Y2TaP3O (Immm, No. 71) | HSE06 | average volume per atom: 19.7 Å³ per atom
LuSb2O4Cl (P4/mmm, No. 123) | MGGAC | directional harmonic mean hole mass ⟨1/m_h*⟩⁻¹: 0.814 m_e
InGaSe2 (Imma) | r²SCAN | average volume per atom: 23.1 Å³ per atom
Mo2SSeTe2 (P3m1, No. 156) | r²SCAN+D3(BJ) | density: 6.981 g/cm^3 | mean distance to the closest neighbouring atom: 2.558 Å | cell parameter a: 3.382 Å | lattice parameter c: 13.41 Å | avg. NN distance at the Mo site (6 neighbors): 2.595 Å
CdTeMoO6 (P21212, No. 18) | GW (G₀W₀@r²SCAN) | theoretical energy band gap: 4.81 eV; vs observed: CdTeMoO6 (tetragonal, P-421m): band gap = 3.59 eV
Zn2CdO3 (Cmc21) | HSE06 (remark: without LO-TO splitting) | highest Γ-point phonon frequency: 538 cm⁻¹
Sr2TiBiSe6 (R-3, No. 148) | r²SCAN | electronic DOS in a window of about ±0.2 eV centered on the Fermi energy: 0.625 states/eV per atom
TiNb2Ga3 (Cmmm), on the lattice of TiV2Ga3 | r²SCAN | incompressibility: 236 GPa
LaScO3 (P3m1), on the lattice of LaYO3 | HSE06 | theoretical energy band gap: 4.96 eV; vs observed: unstrained LaScO3 (Pnma): band gap = 6.0 eV (onset of optical conductivity)
Na4Co3IrTe8 (R-3m, No. 166) | r²SCAN | density: 5.410 g/cm^3 | mean distance to the closest neighbouring atom: 2.693 Å | cell parameter a: 7.826 Å | lattice parameter c: 25.72 Å | avg. NN distance at the Na site (2 neighbors): 2.982 Å
SrMgAl4 (P6/mmm, No. 191), on the lattice of SrMgGa4 | rSCAN | electronic DOS in a window of about ±0.2 eV centered on the Fermi energy: 0.362 states/eV per atom
Ta5Ru (Cmmm) | GAM | electronic DOS in a window of about ±0.2 eV centered on the Fermi energy: 0.841 states/eV per atom
C10H6Se2 (P-1, No. 2), -1% biaxial strain in the (001) plane | HSE06+D3 | maximum first-shell C–neighbour separation r_max: 1.436 Å
ZnSiO3 (Ibam, No. 72), +2% uniaxial strain along [001], other dimensions held | DD-r²SCANH | theoretical minimum vertical band gap: 7.800 eV
La4CSeS (Imma, No. 74) | PET-MAD-S 1.6 (machine-learned potential) (remark: without LO-TO splitting) | highest Γ-point phonon frequency: 305 cm⁻¹
Y2TaNbO8 (Pnc2, No. 30), at 12 GPa | GLLB-SC | theoretical minimum vertical band gap: 5.771 eV
NbSn2S5Se (P3m1), -2.25% uniaxial strain along [11-20] | rev-vdW-DF2 | electronic DOS in a window of about ±0.2 eV centered on the Fermi energy: 0.269 states/eV per atom | E_strained − E_unstrained: 4.492 meV atom⁻¹ | uniaxial tensile stress (negative in compression): -2.888 GPa
VMo5Sn2 (P-4m2, No. 115) | r²SCAN | electronic DOS in a window of about ±0.2 eV centered on the Fermi energy: 0.562 states/eV per atom
NaRuFeP2 (F222, No. 22), F222 order | PET-OMat-S (machine-learned potential) | ΔH_f: -0.56 eV per atom
Ni5TlP (P4/mmm) | PBEsol | electronic DOS in a window of about ±0.2 eV centered on the Fermi energy: 0.255 states/eV per atom | G_VRH: 75.10 GPa | isotropic Young's modulus in the Voigt–Reuss–Hill (VRH) scheme: 199.0 GPa | C11: 275.9 GPa | C12: 168.4 GPa | C13: 132.1 GPa
Nb2Co4Pt3 (P-3m1, No. 164) | BEEF-vdW | net magnetization: 0.47 μB/atom
IrF2I2 (Cmmm, No. 65) | r²SCAN | theoretical energy band gap: 0.00 eV
3R-AgScO2 | RPA@r²SCAN | ΔH_f: -2.49 eV per atom
Hf3V2C3N2 (I4/mmm, No. 139) | SevenNet-0 (machine-learned potential) (remark: without LO-TO splitting) | highest Γ-point phonon frequency: 711 cm⁻¹